First-principles data

| Formula | Space group | Theory | Remark | Result | experimental value |
|---|---|---|---|---|---|
| AgCuCdSiS4 | I-4, no. 82 | DFT (r2SCAN) | - | lattice thermal conductivity along a at 300 K by the Boltzmann equation in r2SCAN 1.78 W/(m K); lattice thermal conductivity along b at 300 K by the Boltzmann equation in r2SCAN 1.78 W/(m K); lattice thermal conductivity along c at 300 K by the Boltzmann equation in r2SCAN 1.28 W/(m K); free path beyond which half of the heat is carried at 300 K by the Boltzmann equation in r2SCAN 50.8 nm; mean lattice thermal conductivity with one isotope of each element at 300 K by the Boltzmann equation in r2SCAN 1.62 W/(m K); share of the heat-carrying phonons' scattering that is by four-phonon collisions at 300 K by the Boltzmann equation in r2SCAN 22.2 % | - |
| chalcopyrite MgSnP2 | - | r2SCAN+rVV10 | - | lattice thermal conductivity along a at 300 K by the Boltzmann equation in r2SCAN 17.87 W/(m K); lattice thermal conductivity along b at 300 K by the Boltzmann equation in r2SCAN 17.87 W/(m K); lattice thermal conductivity along c at 300 K by the Boltzmann equation in r2SCAN 20.31 W/(m K); free path beyond which half of the heat is carried at 300 K by the Boltzmann equation in r2SCAN 239.0 nm; mean lattice thermal conductivity with one isotope of each element at 300 K by the Boltzmann equation in r2SCAN 19.71 W/(m K); share of the heat-carrying phonons' scattering that is by four-phonon collisions at 300 K by the Boltzmann equation in r2SCAN 8.2 % | - |
| YZnPO | R-3m | DFT (r2SCAN) | - | lattice thermal conductivity along a at 300 K by the Boltzmann equation in r2SCAN 9.80 W/(m K); lattice thermal conductivity along b at 300 K by the Boltzmann equation in r2SCAN 9.80 W/(m K); lattice thermal conductivity along c at 300 K by the Boltzmann equation in r2SCAN 6.06 W/(m K); free path beyond which half of the heat is carried at 300 K by the Boltzmann equation in r2SCAN 68.5 nm; mean lattice thermal conductivity with one isotope of each element at 300 K by the Boltzmann equation in r2SCAN 8.72 W/(m K); share of the heat-carrying phonons' scattering that is by four-phonon collisions at 300 K by the Boltzmann equation in r2SCAN 7.4 % | - |
| chalcopyrite ZnGeSb2 | I-42d, no. 122 | r2SCAN+rVV10 | - | lattice thermal conductivity along a at 300 K by the Boltzmann equation in r2SCAN 16.96 W/(m K); lattice thermal conductivity along b at 300 K by the Boltzmann equation in r2SCAN 16.96 W/(m K); lattice thermal conductivity along c at 300 K by the Boltzmann equation in r2SCAN 16.27 W/(m K); free path beyond which half of the heat is carried at 300 K by the Boltzmann equation in r2SCAN 234.4 nm; mean lattice thermal conductivity with one isotope of each element at 300 K by the Boltzmann equation in r2SCAN 17.15 W/(m K); share of the heat-carrying phonons' scattering that is by four-phonon collisions in r2SCAN with dispersion forces at 300 K 14.3 % | - |
| stannite-type copper magnesium tin sulfide | - | DFT (r2SCAN) | - | lattice thermal conductivity along a at 300 K by the Boltzmann equation in r2SCAN 5.94 W/(m K); lattice thermal conductivity along b at 300 K by the Boltzmann equation in r2SCAN 5.94 W/(m K); lattice thermal conductivity along c at 300 K by the Boltzmann equation in r2SCAN 5.36 W/(m K); free path beyond which half of the heat is carried at 300 K by the Boltzmann equation in r2SCAN 124.0 nm; mean lattice thermal conductivity with one isotope of each element at 300 K by the Boltzmann equation in r2SCAN 5.79 W/(m K); share of the heat-carrying phonons' scattering that is by four-phonon collisions at 300 K by the Boltzmann equation in r2SCAN 18.2 % | - |
| Cs3GeTe3 | C2/c | DFT (r2SCAN) | - | lattice thermal conductivity along a at 300 K by the Boltzmann equation in r2SCAN 0.28 W/(m K); lattice thermal conductivity along b at 300 K by the Boltzmann equation in r2SCAN 0.17 W/(m K); lattice thermal conductivity along c at 300 K by the Boltzmann equation in r2SCAN 0.22 W/(m K); free path beyond which half of the heat is carried at 300 K by the Boltzmann equation in r2SCAN 4.7 nm; mean lattice thermal conductivity with one isotope of each element at 300 K by the Boltzmann equation in r2SCAN 0.22 W/(m K); share of the heat-carrying phonons' scattering that is by four-phonon collisions at 300 K by the Boltzmann equation in r2SCAN 14.4 % | - |
| Ge3TeSe2 | P3m1 | r2SCAN+rVV10 | - | lattice thermal conductivity along a at 300 K by the Boltzmann equation in r2SCAN 2.55 W/(m K); lattice thermal conductivity along b at 300 K by the Boltzmann equation in r2SCAN 2.55 W/(m K); lattice thermal conductivity along c at 300 K by the Boltzmann equation in r2SCAN 1.23 W/(m K); free path beyond which half of the heat is carried at 300 K by the Boltzmann equation in r2SCAN 7.9 nm; mean lattice thermal conductivity with one isotope of each element at 300 K by the Boltzmann equation in r2SCAN 2.14 W/(m K); share of the heat-carrying phonons' scattering that is by four-phonon collisions at 300 K by the Boltzmann equation in r2SCAN 10.4 % | - |
| RbBi4Se7 (rubidium bismuth selenide) | C2/m, no. 12 | r2SCAN+rVV10 | - | lattice thermal conductivity along a at 300 K by the Boltzmann equation in r2SCAN 0.44 W/(m K); lattice thermal conductivity along b at 300 K by the Boltzmann equation in r2SCAN 1.17 W/(m K); lattice thermal conductivity along c at 300 K by the Boltzmann equation in r2SCAN 0.49 W/(m K); free path beyond which half of the heat is carried at 300 K by the Boltzmann equation in r2SCAN 12.4 nm; mean lattice thermal conductivity with one isotope of each element at 300 K by the Boltzmann equation in r2SCAN 0.69 W/(m K); share of the heat-carrying phonons' scattering that is by four-phonon collisions at 300 K by the Boltzmann equation in r2SCAN 9.8 % | - |
| La2AlTe (lanthanum aluminum telluride) | Cmcm, no. 63 | DFT (r2SCAN) | without scattering by electrons or spins; metallic, and in good metals electrons carry most of the heat; the lattice part leaves out scattering by electrons, so may be too high | lattice thermal conductivity along a at 300 K by the Boltzmann equation in r2SCAN 10.10 W/(m K); lattice thermal conductivity along b at 300 K by the Boltzmann equation in r2SCAN 2.89 W/(m K); lattice thermal conductivity along c at 300 K by the Boltzmann equation in r2SCAN 9.45 W/(m K); mean lattice thermal conductivity with one isotope of each element at 300 K by the Boltzmann equation in r2SCAN 7.57 W/(m K); lattice thermal conductivity in r2SCAN at 300 K in the best direction 10.10 W/(m K) | - |
| GaGe2As | I-42d, no. 122 | r2SCAN+rVV10 | - | lattice thermal conductivity along a at 300 K by the Boltzmann equation in r2SCAN 28.05 W/(m K); lattice thermal conductivity along b at 300 K by the Boltzmann equation in r2SCAN 28.05 W/(m K); lattice thermal conductivity along c at 300 K by the Boltzmann equation in r2SCAN 24.94 W/(m K); free path beyond which half of the heat is carried at 300 K by the Boltzmann equation in r2SCAN 188.3 nm; mean lattice thermal conductivity with one isotope of each element at 300 K by the Boltzmann equation in r2SCAN 28.34 W/(m K); share of the heat-carrying phonons' scattering that is by four-phonon collisions at 300 K by the Boltzmann equation in r2SCAN 8.9 % | - |
| Pb2PtO4 | P42/mbc | DFT (r2SCAN) | - | lattice thermal conductivity along a at 300 K by the Boltzmann equation in r2SCAN 1.46 W/(m K); lattice thermal conductivity along b at 300 K by the Boltzmann equation in r2SCAN 1.91 W/(m K); lattice thermal conductivity along c at 300 K by the Boltzmann equation in r2SCAN 3.83 W/(m K); free path beyond which half of the heat is carried at 300 K by the Boltzmann equation in r2SCAN 22.6 nm; mean lattice thermal conductivity with one isotope of each element at 300 K by the Boltzmann equation in r2SCAN 2.45 W/(m K); share of the heat-carrying phonons' scattering that is by four-phonon collisions at 300 K by the Boltzmann equation in r2SCAN 13.7 % | - |
| berndtite (tin disulfide) | P-3m1, no. 164 | r2SCAN+rVV10 | - | lattice thermal conductivity along a at 300 K by the Boltzmann equation in r2SCAN 16.14 W/(m K); lattice thermal conductivity along b at 300 K by the Boltzmann equation in r2SCAN 16.14 W/(m K); lattice thermal conductivity along c at 300 K by the Boltzmann equation in r2SCAN 2.32 W/(m K); free path beyond which half of the heat is carried at 300 K by the Boltzmann equation in r2SCAN 65.0 nm; mean lattice thermal conductivity with one isotope of each element at 300 K by the Boltzmann equation in r2SCAN 11.75 W/(m K); share of the heat-carrying phonons' scattering that is by four-phonon collisions at 300 K by the Boltzmann equation in r2SCAN 3.9 % | SnS2 (P-3m1): thermal conductivity = 3.45 W/(m K) (nanostructure, 16 nm, in the basal plane, 295 K, microfabricated thermoelectric measurement platform) |
| Zn3Ti2O7 (zinc titanium oxide) | Cmc21, no. 36 | DFT (r2SCAN) | - | lattice thermal conductivity along a at 300 K by the Boltzmann equation in r2SCAN 2.70 W/(m K); lattice thermal conductivity along b at 300 K by the Boltzmann equation in r2SCAN 3.03 W/(m K); lattice thermal conductivity along c at 300 K by the Boltzmann equation in r2SCAN 2.97 W/(m K); free path beyond which half of the heat is carried at 300 K by the Boltzmann equation in r2SCAN 16.4 nm; mean lattice thermal conductivity with one isotope of each element at 300 K by the Boltzmann equation in r2SCAN 2.91 W/(m K); share of the heat-carrying phonons' scattering that is by four-phonon collisions at 300 K by the Boltzmann equation in r2SCAN 12.0 % | - |
| Bi3Se4Br | C2/m, no. 12 | r2SCAN+rVV10 | - | lattice thermal conductivity along a at 300 K by the Boltzmann equation in r2SCAN 0.54 W/(m K); lattice thermal conductivity along b at 300 K by the Boltzmann equation in r2SCAN 1.41 W/(m K); lattice thermal conductivity along c at 300 K by the Boltzmann equation in r2SCAN 0.65 W/(m K); free path beyond which half of the heat is carried at 300 K by the Boltzmann equation in r2SCAN 15.2 nm; mean lattice thermal conductivity with one isotope of each element at 300 K by the Boltzmann equation in r2SCAN 0.85 W/(m K); share of the heat-carrying phonons' scattering that is by four-phonon collisions at 300 K by the Boltzmann equation in r2SCAN 12.0 % | - |
| Nb2SiTe4 | P-1, no. 2 | r2SCAN+rVV10 | - | lattice thermal conductivity along a at 300 K by the Boltzmann equation in r2SCAN 18.58 W/(m K); lattice thermal conductivity along b at 300 K by the Boltzmann equation in r2SCAN 3.25 W/(m K); lattice thermal conductivity along c at 300 K by the Boltzmann equation in r2SCAN 17.56 W/(m K); free path beyond which half of the heat is carried at 300 K by the Boltzmann equation in r2SCAN 127.7 nm; mean lattice thermal conductivity with one isotope of each element at 300 K by the Boltzmann equation in r2SCAN 13.00 W/(m K); share of the heat-carrying phonons' scattering that is by four-phonon collisions at 300 K by the Boltzmann equation in r2SCAN 2.3 % | - |
| delafossite CuCoO2 | R-3m, no. 166 | DFT (r2SCAN) | - | lattice thermal conductivity along a at 300 K by the Boltzmann equation in r2SCAN 108.04 W/(m K); lattice thermal conductivity along b at 300 K by the Boltzmann equation in r2SCAN 108.04 W/(m K); lattice thermal conductivity along c at 300 K by the Boltzmann equation in r2SCAN 109.96 W/(m K); free path beyond which half of the heat is carried at 300 K by the Boltzmann equation in r2SCAN 136.2 nm; mean lattice thermal conductivity with one isotope of each element at 300 K by the Boltzmann equation in r2SCAN 111.22 W/(m K); share of the heat-carrying phonons' scattering that is by four-phonon collisions at 300 K by the Boltzmann equation in r2SCAN 12.3 % | - |
| PS2 | P21, no. 4 | r2SCAN+rVV10 | - | lattice thermal conductivity along a at 300 K by the Boltzmann equation in r2SCAN 1.59 W/(m K); lattice thermal conductivity along b at 300 K by the Boltzmann equation in r2SCAN 0.97 W/(m K); lattice thermal conductivity along c at 300 K by the Boltzmann equation in r2SCAN 1.63 W/(m K); free path beyond which half of the heat is carried at 300 K by the Boltzmann equation in r2SCAN 18.1 nm; mean lattice thermal conductivity with one isotope of each element at 300 K by the Boltzmann equation in r2SCAN 1.49 W/(m K); share of the heat-carrying phonons' scattering that is by four-phonon collisions at 300 K by the Boltzmann equation in r2SCAN 8.9 % | - |
| Ca4NiO6 (calcium nickel oxide) | R-3c, no. 167 | DFT (r2SCAN) | - | lattice thermal conductivity along a at 300 K by the Boltzmann equation in r2SCAN 4.80 W/(m K); lattice thermal conductivity along b at 300 K by the Boltzmann equation in r2SCAN 4.80 W/(m K); lattice thermal conductivity along c at 300 K by the Boltzmann equation in r2SCAN 6.17 W/(m K); free path beyond which half of the heat is carried at 300 K by the Boltzmann equation in r2SCAN 16.5 nm; mean lattice thermal conductivity with one isotope of each element at 300 K by the Boltzmann equation in r2SCAN 5.30 W/(m K); share of the heat-carrying phonons' scattering that is by four-phonon collisions at 300 K by the Boltzmann equation in r2SCAN 6.2 % | - |
| Zn2Te3O8 | C2/c | DFT (r2SCAN) | - | lattice thermal conductivity along a at 300 K by the Boltzmann equation in r2SCAN 1.93 W/(m K); lattice thermal conductivity along b at 300 K by the Boltzmann equation in r2SCAN 1.65 W/(m K); lattice thermal conductivity along c at 300 K by the Boltzmann equation in r2SCAN 1.98 W/(m K); free path beyond which half of the heat is carried at 300 K by the Boltzmann equation in r2SCAN 12.3 nm; mean lattice thermal conductivity with one isotope of each element at 300 K by the Boltzmann equation in r2SCAN 1.81 W/(m K); share of the heat-carrying phonons' scattering that is by four-phonon collisions at 300 K by the Boltzmann equation in r2SCAN 16.0 % | - |
| alpha-Sm2S3 | Pnma | DFT (r2SCAN) | - | lattice thermal conductivity along a at 300 K by the Boltzmann equation in r2SCAN 2.32 W/(m K); lattice thermal conductivity along b at 300 K by the Boltzmann equation in r2SCAN 4.03 W/(m K); lattice thermal conductivity along c at 300 K by the Boltzmann equation in r2SCAN 1.86 W/(m K); free path beyond which half of the heat is carried at 300 K by the Boltzmann equation in r2SCAN 27.1 nm; mean lattice thermal conductivity with one isotope of each element at 300 K by the Boltzmann equation in r2SCAN 2.78 W/(m K); share of the heat-carrying phonons' scattering that is by four-phonon collisions at 300 K by the Boltzmann equation in r2SCAN 5.4 % | - |
| MgCdSn2P4 | I-4 | DFT (r2SCAN) | - | lattice thermal conductivity along a at 300 K by the Boltzmann equation in r2SCAN 15.22 W/(m K); lattice thermal conductivity along b at 300 K by the Boltzmann equation in r2SCAN 15.22 W/(m K); lattice thermal conductivity along c at 300 K by the Boltzmann equation in r2SCAN 15.57 W/(m K); free path beyond which half of the heat is carried at 300 K by the Boltzmann equation in r2SCAN 348.9 nm; mean lattice thermal conductivity with one isotope of each element at 300 K by the Boltzmann equation in r2SCAN 16.17 W/(m K); share of the heat-carrying phonons' scattering that is by four-phonon collisions at 300 K by the Boltzmann equation in r2SCAN 13.3 % | - |
| Li2HfP2 | P-3m1 | r2SCAN+rVV10 | without scattering by electrons | lattice thermal conductivity along a at 300 K by the Boltzmann equation in r2SCAN 9.64 W/(m K); lattice thermal conductivity along b at 300 K by the Boltzmann equation in r2SCAN 9.64 W/(m K); lattice thermal conductivity along c at 300 K by the Boltzmann equation in r2SCAN 5.46 W/(m K); mean lattice thermal conductivity with one isotope of each element at 300 K by the Boltzmann equation in r2SCAN 8.36 W/(m K); lattice thermal conductivity in its best direction at 300 K by the Boltzmann equation in r2SCAN 9.64 W/(m K) | - |
| BeB2C2 | Pmmn, no. 59 | DFT (r2SCAN) | - | lattice thermal conductivity along a at 300 K by the Boltzmann equation in r2SCAN 164.20 W/(m K); lattice thermal conductivity along b at 300 K by the Boltzmann equation in r2SCAN 42.74 W/(m K); lattice thermal conductivity along c at 300 K by the Boltzmann equation in r2SCAN 159.64 W/(m K); free path beyond which half of the heat is carried at 300 K by the Boltzmann equation in r2SCAN 179.0 nm; mean lattice thermal conductivity with one isotope of each element at 300 K by the Boltzmann equation in r2SCAN 130.53 W/(m K); share of the heat-carrying phonons' scattering that is by four-phonon collisions at 300 K by the Boltzmann equation in r2SCAN 3.6 % | - |
| Mg4Se3S | R3m, no. 160 | DFT (r2SCAN) | - | lattice thermal conductivity along a at 300 K by the Boltzmann equation in r2SCAN 18.98 W/(m K); lattice thermal conductivity along b at 300 K by the Boltzmann equation in r2SCAN 18.98 W/(m K); lattice thermal conductivity along c at 300 K by the Boltzmann equation in r2SCAN 12.90 W/(m K); free path beyond which half of the heat is carried at 300 K by the Boltzmann equation in r2SCAN 76.6 nm; mean lattice thermal conductivity with one isotope of each element at 300 K by the Boltzmann equation in r2SCAN 18.22 W/(m K); share of the heat-carrying phonons' scattering that is by four-phonon collisions in r2SCAN at 300 K 13.7 % | - |